Simulation summary

crystal; symmetry; method; V/N [Å³ per atom]; experimental value
CoSbS; Pca2₁, no. 29; DFT-r2SCAN; 16.6; CoSbS (Pmn21): volume 17.15 Å³/atom (diffraction)
rhombohedral GeTe; -; DFT-HSE06; 27.7; GeTe (Fm-3m): volume 26.81 Å³/atom (diffraction)
MgFeScO₄; R3m, no. 160; r2SCAN+U; 11.4; -
SnAs; C2/m; DFT-HSE06; 28.9; -
BaPtGe; P2₁3, no. 198; DFT-r2SCAN; 26.1; volume 25.59 Å³/atom (diffraction)
Ba₃TeO₆; P2₁/c, no. 14; DFT-r2SCAN; 16.5; -
Mg₃₀CdZnO₃₂; P4/mmm, no. 123; DFT-r2SCAN; 9.4; -
LiIn₃AlAs₃Se₂; Imm2, no. 44; r2SCAN+rVV10; 26.0; -
WBO₃; R3̄c, no. 167; DFT-r2SCAN; 10.0; -
Li₃Ti₄PdPt₃In₃Sn; Cm, no. 8; r2SCAN+rVV10; 16.5; -
Cs₆PdTa₄F₂₈; P1̄, no. 2; r2SCAN+rVV10; 18.5; -
monoclinic CuO; C2/c, no. 15; r2SCAN+U; 10.6; volume 9.85 Å³/atom (diffraction)